[GGA-PBEsol] CoCu3 in R-3m: net spin moment = 0.4 μB per atom
[HSEsol] MgZn2O3 in P-3m1 (remark: doubtful: it includes the strain energy of another functional's geometry): configurational energy (P2/m ordering taken as zero) = 1.906 meV atom⁻¹
[PBE+U] Gd4AgCoO8 in Cmmm: net spin moment = 2.1 μB per atom
[PET-OMat-S (machine-learned potential)] In3Ga3NAs5 in Pm, uniaxial strain ε = +1.6% along [001]: volume per atom = 24 Å³/atom
[GGA-PBEsol] In3AlO6 in R3: ΔHf = -2.0 eV/atom
[GGA-PBE] LaAgV2O6 in P4/mmm, at 8 GPa: volume per atom = 11 Å³/atom
[GGA-PBEsol] hcp gold: θD from the mean sound velocity = 164.3 K [lab value: Au (fcc, Fm-3m): Debye temperature 170 K (298 K)]
[DFT-LDA] NaLi5Bi2 in P3m1: bulk elastic modulus = 26 GPa
[GGA-PBEsol] In2Ga8As5Sb5 in Cm, biaxial ε∥ = -1%, (001) plane (remark: doubtful): total energy per atom referenced to zero strain = 1.771 meV atom⁻¹
[GGA-PBE] Ga2AlP3 in Imm2: volume per atom = 21 Å³/atom
[GGA-PBEsol] MgMn6Sn6 in P6/mmm: volume per atom = 17 Å³/atom
[SevenNet-l3i5 (machine-learned potential)] Pb2OF2 in Cmmm: volume per atom = 18 Å³/atom [lab value: Pb2OF2 (P42/nmc): volume 19.02 Å³/atom (diffraction)]
[r²SCAN] LaYAl2O6 in I-42m, -0.5% biaxial strain in the (001) plane: conduction-band effective mass = 0.62 m_e
[r²SCAN] Cs2SrV4O12 in P4/mmm, uniaxial strain ε = +3% along [001] (remark: doubtful): direction-averaged hole mass mh (harmonic mean) = 3.261 m_e
[DFT-LDA] ScHf5 in P-62m, at 2 GPa: theoretical VBM–CBM gap = 0.0 eV
[GGA-PBEsol] NbMoO5 in Amm2: net spin moment = 0.1 μB per atom
[GGA-PBE] Pt2Mo-type VNi2: density of states within about 0.2 eV of the Fermi energy = 0.847 states/eV per atom, Fermi velocity averaged over the Fermi surface = 3.527 10⁵ m/s
[DFT-LDA] GaAlAsSb in I2_12_12_1 (remark: without LO-TO splitting): ω_max(Γ) = 358 1/cm
[GFN1-xTB (tight binding)] Ga2PAs in P3m1, +1.5% shear, axes [11-20] and [1-100]: lowest optical phonon frequency at Γ (imaginary shown as negative) = 58.85 1/cm
[GGA-PBEsol] In2ScAlN4 in R3m, +1% biaxial strain parallel to (0001), zero out-of-plane strain: total energy per atom referenced to zero strain = 3.261 meV atom⁻¹, average in-plane normal stress (+ tensile, − compressive) = 4.872 GPa
[HSE03] Sn2ZrTiO6 in Pmm2, uniaxial strain ε = +2% along [001] (remark: doubtful: the step to a band edge, which was taken from another method's bands, may not hold here): theoretical VBM–CBM gap = 2.6 eV
[r²SCAN] titanium monosilicide (TiSi) in Fm-3m: density of states within about 0.2 eV of the Fermi energy = 0.245 states/eV per atom, Fermi velocity averaged over the Fermi surface = 3.701 10⁵ m/s, total energy with respect to the Pnma structure = 332.7 meV atom⁻¹
[GGA-PBE] PbSrHf2O6 in Amm2, in the unit cell of BaSrHf2O6: theoretical direct gap Eg,dir = 3.831 eV
[r²SCAN] CeLaSb2Te2 in P4mm, uniaxial strain ε = -1.5% along [100] (remark: doubtful): density of states within about 0.2 eV of the Fermi energy = 0.864 states/eV per atom, spin polarisation of the electronic states near the Fermi level = 77.96 %
[r²SCAN] CdHgCa2S4 in P3m1: elastic constant C13 = 37.22 GPa, elastic constant C33 = 69.93 GPa, elastic constant C44 = 4.89 GPa, ν (Hill average) = 0.417, longitudinal sound speed in the polycrystalline material = 3.936 km/s, transverse wave speed cT in a polycrystalline solid = 1.483 km/s
[AM05] BaSrRu2O6 in Amm2, +4.5% shear, axes [001] and [010]: theoretical VBM–CBM gap = 0.0 eV
[GGA-PBE] Ag3Cu2In in P-6m2, -1.5% biaxial strain in the (0001) plane: volume per atom = 17 Å³/atom
[PET-OMat-S (machine-learned potential)] In2Al3PSb4 in R3m: ΔHf = -0.1 eV/atom
[r²SCAN] LuAl2GaO6 in R3: ΔHf = -3.0 eV/atom
[r2SCAN+D3(BJ)] Zn2Sn2Se3Te3 in Cm (remark: doubtful): density of states within about 0.2 eV of the Fermi energy = 0.337 states/eV per atom
[GGA-PBE] CdSiN2 in R3m: cell length a = 3.169 Å, lattice constant c = 17.31 Å, D_calc = 5.575 g/cm3, mean nearest-neighbor separation = 1.846 Å, smallest first-neighbour distance of nitrogen = 1.636 Å, longest N bond length in the first coordination shell = 1.940 Å
[PBE+D3(BJ)] BiSbTe3 in R-3m, ordered R-3m structure with 0% unlike-atom pairs (remark: doubtful: the gap is so narrow that the bands may be crossed or inverted): theoretical VBM–CBM gap = 0.1 eV